{"formula": "Rh3Er2Ge", "sg": "R-3m", "xc": "DFT (r2SCAN)", "cell volume per atom [Å³/atom]": 17}
{"formula": "ReNaN2", "sg": "P63/mmc", "xc": "DFT (r2SCAN)", "cell volume per atom [Å³/atom]": 10}
{"formula": "alpha-AgGaO2", "sg": "R-3m", "xc": "DFT (r2SCAN)", "cell volume per atom [Å³/atom]": 12, "observed": "AgGaO2 (Pna21): volume 13.59 Å³/atom (293 K, diffraction)"}
{"formula": "GaInAs2 at a strain of +2%", "xc": "HSE with spin-orbit coupling, exact exchange interpolated by composition", "energy of the lowest X or L valley above the Γ valley [eV]": 0.661}
{"formula": "maleevite (BaSi2B2O8)", "xc": "DFT (r2SCAN)", "ρ_calc [g/cm^3]": 3.75, "formation energy ΔEcp relative to the most competing phases [meV/atom]": -14, "atomisation energy per atom [eV atom⁻¹]": 6.57}
{"formula": "Ir4AcB4", "sg": "P42/n", "xc": "DFT-PBEsol", "ρ_calc [g/cm^3]": 14.54, "D(EF) [per eV per atom]": 0.28}
{"formula": "Cs4Mo3O12H2", "sg": "P1", "xc": "DD-r2SCANH with spin-orbit coupling", "calculated VBM–CBM gap [eV]": 7.7}
{"formula": "TaNa3Br2F6 (01-12)", "sg": "P-3", "xc": "r2SCAN+rVV10", "valence band maximum below the vacuum level [eV]": 7.2}
{"formula": "Al2YGe2", "sg": "P-3m1", "xc": "DFT (r2SCAN)", "cell volume per atom [Å³/atom]": 21, "observed": "volume 20.52 Å³/atom (diffraction)"}
{"formula": "SrUO4", "sg": "R-3m", "case": "(01-12) surface", "xc": "r2SCAN+rVV10", "surface energy [J m-2]": 0.8}
{"formula": "HfTi2", "sg": "P6/mmm", "case": "(21-30) surface", "xc": "DFT (r2SCAN)", "work function [eV]": 4.0}
{"formula": "YBO3", "sg": "R-3c", "xc": "GW (G₀W₀@r2SCAN)", "calculated VBM–CBM gap [eV]": 8.1}
{"formula": "Tl7Se2Br3", "sg": "P21/m", "xc": "DFT (r2SCAN)", "cell volume per atom [Å³/atom]": 35}
{"formula": "AlLuB2O6", "sg": "C2/c", "xc": "DFT (r2SCAN)", "calculated smallest valence-to-conduction band separation at the same k-point [eV]": 6.86}
{"formula": "SbOCl", "sg": "P21/c", "xc": "hybrid DFT (HSE06)", "calculated VBM–CBM gap [eV]": 4.0}
{"formula": "InPd2Ba2 (100)", "sg": "C2/c", "xc": "RPBE", "hydrogen adsorption energy calculated with the RPBE functional [eV]": -0.49, "nitrogen adsorption energy calculated with the RPBE functional [eV]": 0.48, "DFT-RPBE ΔΔE_ads(H − N) [eV]": -0.96}
{"formula": "In2Ca3O6", "sg": "C2/m", "xc": "DFT (r2SCAN)", "magnetization M [Bohr magnetons per atom]": 0.0}
{"formula": "Zn4Cd2Ba3O9", "sg": "C2/m", "xc": "DFT (LDA)", "hydrogenic donor ionization energy ED [meV]": 4.07, "effective Bohr radius of a hydrogenic donor [Å]": 50.2, "effective static dielectric constant seen by a point charge": 36.2}
{"formula": "Cu2LaSrO6", "sg": "R32", "xc": "DFT (r2SCAN)", "ρ_calc [g/cm^3]": 6.64, "formation energy ΔEcp relative to the most competing phases [meV/atom]": 51, "atomisation energy per atom [eV atom⁻¹]": 4.97, "D(EF) [per eV per atom]": 0.22}
{"formula": "NaCl-type TbTe", "xc": "DFT (r2SCAN)", "remark": "4f moments left out", "magnetization M [Bohr magnetons per atom]": 0.0}
{"formula": "RaSeS", "sg": "P-1", "xc": "r2SCAN+rVV10", "ρ_calc [g/cm^3]": 5.57, "formation energy ΔEcp relative to the most competing phases [meV/atom]": 18, "atomisation energy per atom [eV atom⁻¹]": 4.05}
{"formula": "Ac2SbI2", "sg": "P-3m1", "xc": "rev-vdW-DF2", "calculated VBM–CBM gap [eV]": 0.0}
{"formula": "rock-salt AgBr", "xc": "hybrid DFT (HSE06)", "calculated VBM–CBM gap [eV]": 2.0, "observed": "band gap 2.68 eV"}
{"formula": "Rh6SiAsP", "sg": "P3m1", "xc": "DFT (r2SCAN)", "formation energy from the elements [eV atom⁻¹]": -0.7}